SrAuSb (P6_3/mmc) by optB88-vdW (remark: without LO-TO splitting) => ω_max(Γ) 144 cm^-1
FePt2Ni (P4/mmm), biaxially strained by +0.5% in the (001) plane by HSE (remark: without LO-TO splitting) => ω_max(Γ) 244 cm^-1
ZnTiF6 (Fm-3m), biaxially strained by -1.5% in the (001) plane by r²SCAN (remark: without LO-TO splitting) => ω_max(Γ) 708 cm^-1
IrRhHgGa (F-43m) by GGA-PBEsol (remark: without LO-TO splitting) => ω_max(Γ) 180 cm^-1
GaAl3BAs5 (R3m), (0001) in-plane biaxial strain of +1.5%, no out-of-plane cell relaxation by HSE (remark: without LO-TO splitting) => ω_max(Γ) 641 cm^-1
Ti3In (I4/mmm), [001] axis strained uniaxially by +1% by GGA-PBEsol (remark: without LO-TO splitting) => ω_max(Γ) 266 cm^-1
WAgNi4 (F-43m) by GGA-PBEsol (remark: without LO-TO splitting) => ω_max(Γ) 433 cm^-1
ZnZrF6 (R-3), +0.8% uniaxial strain along [0001] by r²SCAN (remark: without LO-TO splitting) => ω_max(Γ) 658 cm^-1
CaAu2P4 (I4/mmm) by SevenNet-0 (machine-learned potential) (remark: doubtful: it relaxed to a cell whose proportions differ from the given one's by over 8%; without LO-TO splitting) => ω_max(Γ) 382 cm^-1
HfRh2Ni (P4/mmm) by GAM (remark: without LO-TO splitting) => ω_max(Γ) 231 cm^-1
hexagonal diamond Sn (P6_3/mmc), (0001) in-plane biaxial strain of -1.5%, no out-of-plane cell relaxation by MACE-MPA-0 (machine-learned potential) (remark: without LO-TO splitting) => ω_max(Γ) 171 cm^-1 [experimental value: Sn (β-Sn, I41/amd): highest zone-centre phonon = 126.6 cm⁻¹ (Γ5 mode, zero-pressure value of fit to pressure data, Raman spectroscopy)]
Zr2GeN (P63/mmc) by HSE (remark: without LO-TO splitting) => ω_max(Γ) 532 cm^-1
AlSe (R-3m), in the AlTe lattice by r2SCAN+D3(BJ) (remark: without LO-TO splitting) => ω_max(Γ) 428 cm^-1
MgHg2ZnSe4 (R3m) by SevenNet-0 (machine-learned potential) (remark: without LO-TO splitting) => ω_max(Γ) 255 cm^-1
HfFe5 (F-43m), at 5 GPa by GGA-PBEsol (remark: without LO-TO splitting) => ω_max(Γ) 438 cm^-1
CaNi (P6_3/mmc) by r²SCAN (remark: without LO-TO splitting) => ω_max(Γ) 315 cm^-1
CuAl2AsSe2 (I-4m2) by PET-OMAD-S (machine-learned potential) (remark: without LO-TO splitting) => ω_max(Γ) 386 cm^-1
WAlO4 (C2/m), sheared by +1.5% between the [100] and [010] axes by r²SCAN (remark: without LO-TO splitting) => ω_max(Γ) 895 cm^-1
Sn7Si3 (R3m) by PET-OMAD-S (machine-learned potential) (remark: without LO-TO splitting) => ω_max(Γ) 427 cm^-1
InGa4N2As3 (R3m), at 6 GPa by optPBE-vdW (remark: without LO-TO splitting) => ω_max(Γ) 606 cm^-1
Sn4SSeTe2 (R3m) by MACE-MPA-0 (machine-learned potential) (remark: without LO-TO splitting) => ω_max(Γ) 186 cm^-1
FrPtF6 (R-3m), (0001) in-plane biaxial strain of +2%, no out-of-plane cell relaxation by PET-MAD-S 1.6 (machine-learned potential) (remark: doubtful: it relaxed to a cell whose proportions differ from the given one's by over 8%; without LO-TO splitting) => ω_max(Γ) 625 cm^-1
Ga3AlBP5 (R3m), [11-20] axis strained uniaxially by -0.75% by PET-MAD-S 1.6+D3(BJ) (machine-learned potential) (remark: without LO-TO splitting) => ω_max(Γ) 710 cm^-1
CsCl-type CoSi (Pm-3m) by r²SCAN (remark: without LO-TO splitting) => ω_max(Γ) 291 cm^-1 [experimental value: CoSi (P213): highest zone-centre phonon = 420 cm⁻¹ (single crystal, infrared reflectivity)]
ScNiRhSi2 (I-4m2) by SevenNet-l3i5 (machine-learned potential) (remark: without LO-TO splitting) => ω_max(Γ) 476 cm^-1
YScAu2Ge2 (P3m1), (0001) in-plane biaxial strain of +1.6%, no out-of-plane cell relaxation by r²SCAN (remark: without LO-TO splitting) => ω_max(Γ) 225 cm^-1
InAl4N5 (Imm2), biaxially strained by -1% in the (001) plane by r²SCAN (remark: without LO-TO splitting) => ω_max(Γ) 801 cm^-1
ScAl3Ga2N6 (P3m1) by HSE (remark: without LO-TO splitting) => ω_max(Γ) 839 cm^-1
YTlS2 (R-3m) by GGA-PBEsol (remark: without LO-TO splitting) => ω_max(Γ) 266 cm^-1
Pt2Mo-type MoNi2 by PET-OMAD-S (machine-learned potential) (remark: without LO-TO splitting) => ω_max(Γ) 250 cm^-1
Hf2S (P6_3/mmc) by AM05 (remark: without LO-TO splitting) => ω_max(Γ) 326 cm^-1
Pb3CGe2 (I-4m2) by GGA-PBEsol (remark: without LO-TO splitting) => ω_max(Γ) 394 cm^-1